Calculated properties

Compound	Symmetry	observed	Method	Result
Mn2HfSe6	C2/m	-	r²SCAN+rVV10	maximum spin moment within an atomic sphere 3.24 Bohr magnetons
CmI3	R-3	-	r²SCAN+rVV10	maximum spin moment within an atomic sphere 6.82 Bohr magnetons
Gd2HfO5	Cmcm	-	r²SCAN	maximum spin moment within an atomic sphere 6.83 Bohr magnetons; stabilization energy of the best altermagnetic state over the best competing magnetic state -3.5 meV per magnetic atom
GdHI2	P63/mmc	-	r²SCAN+rVV10	maximum spin moment within an atomic sphere 6.89 Bohr magnetons
YCo2Ni	R-3m	-	r²SCAN	maximum spin moment within an atomic sphere 1.66 Bohr magnetons; stabilization energy of the best altermagnetic state over the best competing magnetic state -224 meV per magnetic atom
Cu2(PO4)F	C2/c	-	r²SCAN	maximum spin moment within an atomic sphere 0.72 Bohr magnetons; stabilization energy of the best altermagnetic state over the best competing magnetic state -5.4 meV per magnetic atom
Mn5Si3	I4mm	Mn5Si3 (P63/mcm): ordered moment = 2.3 μB (for Mn, the largest of the sites' moments)	r²SCAN	maximum spin moment within an atomic sphere 2.94 Bohr magnetons
CsNiMnCl6	C2	-	r²SCAN+U+rVV10	maximum spin moment within an atomic sphere 3.80 Bohr magnetons